| compound | symmetry | case | functional | volume [Å³ per atom] | expt. |
|---|---|---|---|---|---|
| W2Co2NiRh | C2, #5 | (001)-plane biaxial strain: -0.8% | PBEsol | 12.4 | - |
| BaV2HfO6 | P4/mmm, #123 | - | SevenNet-l3i5 (machine-learned potential) | 12.0 | - |
| Sn2BiSbTe5 | Cmc21, #36 | - | PBEsol | 33.9 | - |
| BaSrIrMg | R3m, #160 | (0001)-plane biaxial strain: +2.4% | r²SCAN | 38.6 | - |
| Cr2Pd3Pt3 | Fmmm, #69 | ferromagnetic order | PBEsol | 14.2 | - |
| Hg2Zn5Se2Te5 | R3m, #160 | - | optB88-vdW | 30.1 | - |
| Sn4Ge4SeSTe6 | Pm, #6 | (001)-plane biaxial strain: -1% | PBEsol | 26.7 | - |
| HgPbSeTe | R3m | - | vdW-DF-cx | 36.8 | - |
| germanium selenide (GeSe) | P63/mmc, #194 | (10-10)-plane biaxial strain: -1.2% | HISS | 22.2 | unstrained GeSe (Pnma): volume = 22.91 Å³/atom (diffraction) |
| diiron silicide (Fe2Si) | P-3m1, #164 | - | LDA | 10.1 | - |
| Ru4Cu | I4/m | - | PBEsol | 13.1 | - |
| PbHgS2 | R-3m, #166 | at 1.5 gigapascals | vdW-DF | 25.0 | - |
| Ag2V2TiSe6 | P-31m, #162 | - | PBEsol | 19.8 | - |
| La2Pd4Pt2Al | C2/m, #12 | under uniaxial strain of +1.2% in the [001] direction | PBEsol | 18.6 | - |
| Mn2Cu2N | P4/mmm, #123 | - | PBEsol | 11.2 | - |
| Au5InF8 | R-3m, #166 | - | r²SCAN | 15.9 | - |
| Au3Ag4Cu2Sn3 | P3m1, #156 | - | PBEsol | 18.0 | - |
| C6H4Br2O2Se | Pc, #7 | - | r2SCAN+D3(BJ) | 13.8 | volume = 13.96 Å³/atom (120 K, diffraction) |
| Mg2Zn2SiGeO8 | Cm, #8 | at 12 gigapascals | rigid-ion Morse (force field) | 9.9 | - |
| Pt4Zn3Al | I4/mmm | - | HSE06 | 14.3 | - |
| PbHg2ZnTe4 | I-4, #82 | - | vdW-DF-C09 | 34.9 | - |
| gallium vanadate (GaVO4) | Pnc2, #30 | - | HSE06 | 9.7 | - |
| Ca2RhPt3 | R-3m, #166 | - | HSE06 | 18.3 | - |
| TaTiAlMo5 | I4mm | - | PET-OMat-S (machine-learned potential) | 16.0 | - |